DFT results

Task: estimate the r2SCAN-L result for ScAlN2 (space group R-3m) (+3% biaxial strain in the (0001) plane, other dimensions held).
Answer: strain energy Es 29.77 meV per atom and mean biaxial stress (tension positive) 15.97 GPa

Task: estimate the LDA result for AuBr₄Tl (space group #12) (-2.25% equibiaxial strain in (010)).
Answer: mean atomic volume 28.5 Å³/atom

Task: estimate the PBEsol result for LiRhTe₂ (space group #164).
Answer: compression modulus 55 GPa

Q: What does PET-OMat-S (machine-learned potential) give for AlNb2Ru3 (space group P4/mmm)?
A: The compression modulus is 220 GPa.

Task: estimate the r2SCAN+D4 result for BrClCuLi₄N (space group #44) (+0.5% equibiaxial strain in (010)).
Answer: ε∞ (isotropic average) 4.032 and long-wavelength index of refraction (isotropic average) 2.008

Q: What does SevenNet-0 (machine-learned potential) give for MnP-type PtGe (space group Pnma) (+0.75% biaxial strain in the (100) plane)?
A: The strain energy Es is 0.484 meV per atom and the mean biaxial stress (tension positive) is 0.596 GPa.

Q: What does MS-PBEl give for C₅Nb₂Si₂Ta (space group #156)?
A: The mean atomic volume is 12.7 Å³/atom.

Q: What does HSE06 give for AsCuIn₂Se₂ (space group #119)?
A: The mean atomic volume is 26.0 Å³/atom.

Task: estimate the MN15 result for Na2HgSe2 (space group I4/mmm).
Answer: calculated energy band gap 3.21 eV

Q: What does PET-MAD-S 1.6 (machine-learned potential) give for Cd₄SSe₃ (space group #6)?
A: The formation energy from the elements is -0.78 eV per atom.

Q: What does HSE06 give for Al₂B₂P₃Sb (space group #160) (remark: without LO-TO splitting)?
A: The highest phonon wavenumber at q = 0 (without LO–TO splitting) is 784 cm⁻¹.

Q: What does HSE06 give for AgAuSn₂ (space group #123)?
A: The calculated energy band gap is 0.00 eV.

Task: estimate the LAK result for C₂HfSi (space group #160) (remark: doubtful).
Answer: direction-averaged hole mass mh (harmonic mean) 1.129 m_e

Q: What does PBEsol give for CaOSeZn (space group #186)?
A: The electron band mass is 0.20 m_e.

Task: estimate the PBEsol result for B-tantalum(V) oxide (-1.5% equibiaxial strain in (001)).
Answer: mean atomic volume 11.7 Å³/atom
When unstrained Ta2O5 (Pmmm) is measured, the volume is 12.73 Å³/atom (diffraction).

Q: What does r2SCAN give for TaO₂F (tantalum dioxide fluoride) (space group #74)?
A: The mean atomic volume is 15.2 Å³/atom.

Task: estimate the r2SCAN result for AlB2N3 (space group Imm2) (at 8 GPa).
Answer: lattice constant a 2.699 Å, cell length b 8.114 Å, length of lattice vector c 3.884 Å, ρ 3.539 g/cm3, average nearest-neighbour interatomic distance 1.603 Å and minimum distance from B to its nearest neighbors 1.560 Å

Q: What does LDA give for CuMgPd₂ (space group #225)?
A: The mean atomic volume is 13.5 Å³/atom.

Q: What does r2SCAN give for MoPbSe₄ (space group #88)?
A: The mean atomic volume is 29.3 Å³/atom.

Task: estimate the optB88-vdW result for HgP2 (space group Pna21) (-1.5% uniaxial strain along [001]).
Answer: mean atomic volume 23.2 Å³/atom

Q: What does PET-OMat-S+D3(BJ) (machine-learned potential) give for Ba₄O₃ (space group #215)?
A: The polycrystalline longitudinal sound velocity is 3.212 km s⁻¹, the speed of sound (shear waves, polycrystal) is 1.590 km s⁻¹ and the θD from the mean sound velocity is 167.6 K.

Task: estimate the HSE06 result for BaCuO₂SeSr (space group #139) (+0.5% equibiaxial strain in (001)).
Answer: electronic DOS in a window of about ±0.4 eV centered on the Fermi energy 0.233 states/eV per atom, strain energy Es 0.616 meV per atom and mean biaxial stress (tension positive) 1.015 GPa

Task: estimate the WC result for Ba₂LaNbO₆ (space group #148) (+1.6% equibiaxial strain in (0001)).
Answer: calculated energy band gap 3.12 eV

Task: estimate the r2SCAN result for Ti6HfAl (space group P-6m2).
Answer: mean atomic volume 17.7 Å³/atom

Task: estimate the HSE06 result for MgSc₂Ti (space group #123).
Answer: compression modulus 61 GPa

Task: estimate the evGW@r2SCAN result for Ag₂BaS₄Sn (space group #23) (ε_[010] = -2.4%, uniaxial).
Answer: calculated energy band gap 1.74 eV
Experiment gives unstrained Ag2BaS4Sn (orthorhombic, I222) a band gap of 1.88 eV (single crystal).

Q: What does PBEsol give for MoTi (space group #227)?
A: The electronic DOS in a window of about ±0.2 eV centered on the Fermi energy is 1.539 states/eV per atom, the ⟨vF⟩ is 3.928 10⁵ m/s, the isotropically averaged Drude plasma energy is 6.950 eV and the orientationally averaged ρλ figure of merit is 4.553 10⁻¹⁶ Ω m².

Task: estimate the PET-OMAD-S (machine-learned potential) result for C₂CdGaV₄ (space group #187).
Answer: mean atomic volume 12.2 Å³/atom

Task: estimate the r2SCAN+D3(BJ) result for Cd4Al2PNO4 (space group Cm).
Answer: formation energy from the elements -1.33 eV per atom

Task: estimate the MS0 result for C₂LaLu (space group #166) (remark: doubtful: it includes the strain energy of another functional's geometry).
Answer: formation energy from the elements 0.22 eV per atom

Task: estimate the HSE06 result for CoMoW₂ (space group #40).
Answer: calculated energy band gap 0.00 eV

Q: What does mBJ give for CuAgCdSnS4 (space group I-4)?
A: The electron band mass is 0.19 m_e.